| Formula | Symmetry | System | Theory | Result | lab value |
|---|---|---|---|---|---|
| (1 0 0) defect chalcopyrite zinc thiogallate surface | - | - | r²SCAN+rVV10 | surface energy σ 0.8 J/m² | - |
| RbSnS4 | P21/c | - | r²SCAN+rVV10 | ΔH_f -0.7 eV per atom | - |
| In2GeTe | I-42d, #122 | V_Ge^× | r²SCAN+rVV10 | total magnetic moment change ΔM upon vacancy formation 0.00 μ_B | - |
| (1 1 0) CaHgCd2 surface | Cmcm, #63 | - | r2SCAN | WF 3.2 eV | - |
| θ-copper dialuminide | - | - | revTPSS | volume per atom 14 Å³/atom | volume 14.96 Å³/atom (diffraction) |
| La8Hf15NbIr16 | P-4m2, #115 | - | r2SCAN | magnetic moment per atom 0.0 μB/atom | - |
| AgNi(CN)4 | Cmcm, #63 | - | r²SCAN+rVV10 | magnetic moment per atom 0.0 μB/atom | - |
| CaZn | Cmcm | - | r2SCAN | magnetic moment per atom 0.0 μB/atom | - |
| Cd2SnSiP4 | I-4, #82 | - | HSE06 | calculated smallest valence-to-conduction band separation at the same k-point 1.98 eV; density ρ 4.41 g/cm³; signed distance to the hull of all other phases (positive above) 4 meV atom⁻¹ | - |
| SrWN3 | C2/c | - | HSE06 | calculated band gap 2.1 eV | - |
| barium metavanadate | C222, #21 | - | r²SCAN+rVV10 | calculated band gap 3.1 eV | - |
| (0 1 1) Y2Ni2Ga surface | Immm, #71 | non-spin-polarized | r2SCAN | WF 2.9 eV | - |
| (11-20) CaYCuAs2 surface | P6_3mc, #186 | - | r2SCAN | ΔE_H* (r2SCAN) -0.14 eV; adsorption energy of CH3 calculated with the r²SCAN functional 0.62 eV; r²SCAN adsorption energy difference ΔE_H − ΔE_CH3 -0.77 eV | - |
| (21-30) GdNi2Zn3 surface | P6/mmm, #191 | - | r2SCAN | surface energy σ 1.5 J/m² | - |
| (01-12) Mg2IrCu3 surface | R-3m, #166 | - | PBEsol | surface energy σ 1.6 J/m² | - |
| Zr3SnO7 | P21 | - | HSE06 | calculated smallest valence-to-conduction band separation at the same k-point 4.00 eV; calculated energy gap including spin-orbit interaction 3.87 eV | - |
| BiInS3 | Cmc2_1, #36 | - | an optimally tuned hybrid with spin-orbit coupling | calculated band gap 1.8 eV | BiInS3 (Pnma): band gap 1.3 eV (film, 500 nm, optical absorption) |
| Mg3Cd2In6 | P-1, #2 | - | r²SCAN+rVV10 | G 6 GPa; tensile modulus 18 GPa | - |
| Fe2AlB2 | Cmmm | (010) surface, slab: large | RPBE | RPBE adsorption energy of N -0.45 eV; RPBE adsorption energy of O -1.39 eV; difference in energy of adsorption (N minus O) at the GGA-RPBE level 0.94 eV | - |
| FeRu16Si15 | Fm-3m, #225 | - | r2SCAN | bulk elastic modulus 279 GPa | - |
| ScAl2Ge | I4/mmm, #139 | - | r2SCAN | magnetic moment per atom 0.0 μB/atom | - |
| CaGaN | P4/nmm, #129 | - | r2SCAN | bulk elastic modulus 84 GPa | - |
| (0 0 1) LiCu2TaSe4 surface | P-42m, #111 | - | r2SCAN | surface energy σ 0.3 J/m² | - |
| La3HgO2 | P-3m1 | - | r2SCAN | G 35 GPa; tensile modulus 92 GPa | - |